Task: estimate the DFT (PBEsol) result for 2H-gallium(III) antimonide (under biaxial strain of +2% in the (10-10) plane, other dimensions fixed).
Answer: mean distance to the closest neighbouring atom 2.667 Å, shortest center-to-vertex distance in the Sb coordination polyhedron 2.667 Å and distance from Sb to its farthest first-shell neighbor 2.700 Å

Task: estimate the PET-OMat-S (machine-learned potential) result for ZnCo2Te4 (No. 227) (remark: without LO-TO splitting).
Answer: ω_max(Γ) 248 cm⁻¹

Q: What does PBE+D3(BJ) give for W3MoSe8 (Imm2) (-4.5% biaxial strain in the (010) plane)?
A: The unit cell dimension a is 3.133 Å, the unit cell dimension b is 26.02 Å, the unit-cell parameter c is 5.427 Å, the density is 9.605 g/cc, the mean distance to the closest neighbouring atom is 2.510 Å and the shortest center-to-vertex distance in the Mo coordination polyhedron is 2.505 Å.

Q: What does DFT (PBEsol) give for MoFeIr2B2 (Pmn21) (+2% biaxial strain in the (010) plane)?
A: The DOS near EF (about ±0.4 eV) is 0.633 states/eV per atom, the spin polarization near EF is -11.07 %, the largest local magnetic moment (spin contribution) is 2.260 μ_B, the energy relative to the unstrained structure is 9.393 meV atom⁻¹ and the mean biaxial stress (tension positive) is 6.486 GPa.

Task: estimate the DFT (r2SCAN) result for Nb2CGe (No. 166) (fixed Nb2CSi cell).
Answer: calculated VBM–CBM gap 0.00 eV
In the lab, unstrained Nb2CGe (P63/mmc) shows a band gap of 0 eV (a metal, no gap).

Task: estimate the Stillinger-Weber (force field) result for CdHgSTe (Pmm2) (+1% biaxial strain in the (001) plane).
Answer: V/N 29.3 A^3/atom

Q: What does DFT (PBEsol) give for ordered Hf0.5Ti0.5Ge (No. 51) (biaxially strained by +3.6% in the (001) plane)?
A: The unit cell dimension a is 7.821 Å, the unit cell dimension b is 3.926 Å, the unit-cell parameter c is 4.460 Å, the density is 9.011 g/cc, the mean distance to the closest neighbouring atom is 2.771 Å and the shortest center-to-vertex distance in the Ge coordination polyhedron is 2.771 Å.

Q: What does PET-MAD-S 1.6 (machine-learned potential) give for antiperovskite Sc3InN (biaxially strained by -4.5% in the (001) plane)?
A: The energy relative to the unstrained structure is 52.07 meV atom⁻¹ and the mean biaxial stress (tension positive) is -11.99 GPa.

Q: What does PBE+U give for SrFeVF10 (Pc)?
A: The largest local magnetic moment (spin contribution) is 3.750 μ_B.

Task: estimate the DFT (PBEsol) result for TaSiC2 (P63mc).
Answer: V/N 12.2 A^3/atom

Task: estimate the DFT (PBE) result for α-trilithium nitride (remark: doubtful).
Answer: static dielectric constant ε0 11.0
Measurements on it find a static permittivity of 10.5 (in the basal plane, infrared reflectivity).

Task: estimate the MACE-MPA-0 (machine-learned potential) result for KMoAl2F6 (Fm-3m).
Answer: frequency of the lowest Γ-point optical mode (negative values denote imaginary frequencies) -116.8 cm⁻¹

Task: estimate the PBE0@PBE result for LiNbO3-type magnesium metasilicate (biaxially strained by +1.2% in the (0001) plane).
Answer: calculated VBM–CBM gap 7.42 eV
Experimentally, unstrained MgSiO3 (enstatite, Pbca) has a band gap of 8.8 eV (300 K, normal-incidence specular reflectance).

Q: What does DFT (LDA) give for ordered Si0.5Ge0.5 (No. 25) (biaxially strained by -1.5% in the (001) plane)?
A: The V/N is 20.6 A^3/atom.

Task: estimate the DFT (PBEsol) result for Rb2Mg8YLuSb8 (No. 12) (biaxially strained by +1% in the (001) plane).
Answer: distance from Mg to its farthest first-shell neighbor 3.340 Å and (001) out-of-plane strain -0.718 %

Q: What does PET-OMat-S (machine-learned potential) give for Ru3HgC (No. 221) (under uniaxial strain of -2% in the [110] direction)?
A: The energy relative to the unstrained structure is 4.968 meV atom⁻¹ and the uniaxial normal stress (compression negative) is -5.825 GPa.